- BiCuOSe in P4/nmm, tetragonal, +1.5% biaxial strain in the (001) plane, other dimensions held: PET-OMAD-S (machine-learned potential) strain energy 4.815 meV per atom, average in-plane stress (tensile positive) 2.932 GPa
- KO6SrTi2 in P4/mmm, tetragonal: r²SCAN theoretical band gap 0.00 eV
- AsFSrZn in P4/nmm, tetragonal: DD-RSH-CAM theoretical minimum direct band gap 1.989 eV
- CSi3 in P-4m2, tetragonal, -0.8% biaxial strain in the (001) plane: r²SCAN atomic volume 14.5 Å³ per atom
- Ga2In2Se3Te in Cm, monoclinic, +2% biaxial strain in the (100) plane: SevenNet-0+D3(BJ) (machine-learned potential) (remark: without LO-TO splitting) ω_max(Γ) 242 cm⁻¹
- Li4N2Zn in R-3m, rhombohedral: MS1 atomic volume 10.0 Å³ per atom
- wurtzite zinc telluride, +5.4% shear strain between [1-100] and [11-20]: r²SCAN theoretical band gap 1.68 eV [experimental value: ZnTe (P63mc): band gap 2.3 eV (nanostructure, micro-photoluminescence of single nanowires at room temperature)]
- BaHLiS in P4/nmm, tetragonal: MACE-MPA-0 (machine-learned potential) GH 10.95 GPa, VRH Young's modulus 29.41 GPa, C11 62.27 GPa, C12 56.75 GPa, C13 1.45 GPa, C33 54.58 GPa
- CaGe2O5 in P-1, triclinic, +1% biaxial strain in the (100) plane: HSE06+BSE n at 589 nm including e–h interaction 1.903
- AgCuGeS4Zn in I-4, tetragonal: r²SCAN (remark: without LO-TO splitting) ω_max(Γ) 366 cm⁻¹
- BaIn2Mg2Na in P-3m1, trigonal: r²SCAN ρ0λ along c 34.72 10⁻¹⁶ Ω m²
- Mg3VO4 in Cmmm: PBEsol+U (remark: not the ground state) magnetic moment 0.38 μB per atom
- Al3Cu4Hf in P4/mmm, tetragonal: GGA-PBEsol (remark: without LO-TO splitting) ω_max(Γ) 324 cm⁻¹
- NaS in P-1: GW (G0W0@HSE06) theoretical minimum direct band gap 4.408 eV
- L21 AlCu2Ti, -1.5% uniaxial strain along [110]: LDA atomic volume 12.8 Å³ per atom [experimental value: unstrained AlCu2Ti (Fm-3m): volume 13.66 Å³/atom (diffraction)]
- Au4Pb4BiSb3 in P-43m: r²SCAN crystal density 10.93 g/cc, mean distance to the closest neighbouring atom 2.981 Å, unit-cell edge length a 6.930 Å, mean bond length at the Sb site for 4-fold coordination 2.981 Å, mean bond length at the Bi site for 4-fold coordination 3.061 Å
- Li2LuBiTe4 in P2/m: GGA-PBEsol ε(0) 37.3
- B1 muriate of potash: GW (G0W0@PBE) theoretical minimum direct band gap 8.234 eV [experimental value: band gap 8.7 eV (rock salt, mostly low-temperature values)]
- ZnGeN2 in R-3m: HSE theoretical band gap 2.15 eV [experimental value: ZnGeN2 (orthorhombic, Pna21): band gap 3.3 eV (direct)]
- ZnAl2S4 (zinc aluminum sulfide) in P-42m, tetragonal, on the lattice of ZnAl2Se4: rSCAN theoretical band gap 2.66 eV [experimental value: unstrained ZnAl2S4 (spinel, Fd-3m): band gap 3.42 eV]
- BeAg2GeS4 in I-4: HSE theoretical minimum direct band gap 2.663 eV, hole effective mass (harmonic mean over directions) 0.673 m₀
- CGe4Sn in I-4m2, tetragonal, -0.75% biaxial strain in the (001) plane: v2-sregTM (remark: doubtful: the average over energy may be far from the value at the Fermi level itself, and can even change the other way) density of states within about 0.2 eV of the Fermi energy 0.192 states/eV per atom
- CuO4Sr2Zn in P4/mmm, tetragonal, +2% biaxial strain in the (001) plane, other dimensions held: LDA density of states within about 0.2 eV of the Fermi energy 0.093 states/eV per atom
- C6Ta3TiV2 in P3m1, trigonal: optPBE-vdW density of states within about 0.4 eV of the Fermi energy 0.427 states/eV per atom
- LiAuH2 in R-3m, -1.5% uniaxial strain along [0001]: PBEsol on HSE06 bands+SOC (remark: doubtful) hole mobility at room temperature averaged over x, y and z 564.0 cm² V⁻¹ s⁻¹, hole mobility parallel to the applied stress at room temperature 119.0 cm² V⁻¹ s⁻¹, mean hole mobility transverse to the applied stress at room temperature 786.5 cm² V⁻¹ s⁻¹
- orthorhombic tridymite (silicon(IV) oxide) in C222_1, orthorhombic, at 1.5 GPa: non-SCC DFTB (tight binding) atomic volume 12.9 Å³ per atom [experimental value: SiO2 (C2221) at ambient pressure: volume 15.08 Å³/atom (diffraction)]
- Ni4RhTa in F-43m, cubic, +1.5% biaxial strain in the (001) plane: r2SCAN+rVV10 density of states within about 0.2 eV of the Fermi energy 1.043 states/eV per atom, strain energy 7.436 meV per atom, average in-plane stress (tensile positive) 6.443 GPa
- InSbSe3 in Cmc2_1, orthorhombic, +3% uniaxial strain along [100]: r2SCAN+D3(BJ) strain energy 5.011 meV per atom, stress along the uniaxial loading direction (positive for tension) 1.960 GPa
- ZrGe (zirconium monogermanide) in Fm-3m, cubic: r²SCAN atomic volume 20.5 Å³ per atom
- BeMgP4SiSn in I-4, tetragonal: LDA (remark: doubtful: it includes the strain energy of another functional's geometry) formation energy per atom -0.28 eV atom⁻¹
- VRe2 in I4/mmm: r²SCAN atomic volume 14.1 Å³ per atom
- Hf2NbRh6Zn3 in Immm, orthorhombic, -0.75% uniaxial strain along [010]: r²SCAN (remark: without LO-TO splitting) ω_max(Γ) 224 cm⁻¹